First-principles data

| crystal | symmetry | system | method | remark | result | expt. |
|---|---|---|---|---|---|---|
| TiPtS2Se2 | P3m1 | - | PBE+D3(BJ) | - | formation enthalpy -0.83 eV atom⁻¹ | - |
| Sb4S3Te3 | - | sheet | DFT (PBE) | doubtful | harmonic average of the effective mass of holes over crystal directions 0.417 m_0 | - |
| V3Se4 | C2/m, No. 12 | -1% biaxial strain parallel to (001) | DFT (PBEsol) | - | a-axis lattice constant 12.94 Å; lattice parameter b 3.308 Å; c-axis length 6.112 Å; calculated density 6.582 g/cm^3; mean nearest-neighbour distance 2.453 Å; smallest first-neighbour distance of vanadium 2.412 Å | V3Se4 (C2/m): a = 13.247, b = 3.463, c = 6.204 Å (single crystal, single-crystal structure refinement, on the paper's own axes) |
| Sr2HfTiO6 | I4/m | +1.2% biaxial strain in the (001) plane | DFT (PBEsol) | - | strain energy per atom 3.267 meV atom⁻¹; ⟨σ_∥⟩ (tension positive) 3.672 GPa | - |
| WSSe | P-6m2 | -2% biaxial strain in the (0001) plane | SCAN | - | conduction-band effective mass 0.41 m_0 | - |
| Mn2CoNi | Pmmm, No. 47 | at 4 gigapascals | DFT (PBE) | - | total magnetic moment per atom 0.00 Bohr magnetons per atom | - |
| NbO2 | C2/m, No. 12 | - | DFT (PBE) | - | smallest first-neighbour distance of niobium 1.787 Å; longest Nb bond length in the first coordination shell 2.574 Å | - |
| Ga3Al3NAs5 | Pmm2 | -1.6% biaxial strain in the (001) plane | DFT (PBE) | - | longest Ga bond length in the first coordination shell 2.445 Å; strain component in the direction normal to (001) 1.484 % | - |
| InGa2Al3Sb6 | P31m, No. 157 | - | DFT (PBE) | - | Debye characteristic temperature from elastic data 249.3 K | - |
| AgHgFeF6 | P-31c, No. 163 | - | PBE+U | - | a-axis lattice constant 5.650 Å; c-axis length 9.690 Å | - |
| CrB-type VB | Cmcm | +0.75% biaxial strain in the (001) plane | PET-OMat-S (machine-learned potential) | - | cell volume per atom 9.2 A^3/atom | unstrained VB (Cmcm): volume = 9.43 Å³/atom (diffraction) |
| PdAuAgPb | R-3m, No. 166 | at 5 gigapascals | DFT (r2SCAN) | - | density of states within about 0.2 eV of the Fermi energy 0.303 states/eV per atom | - |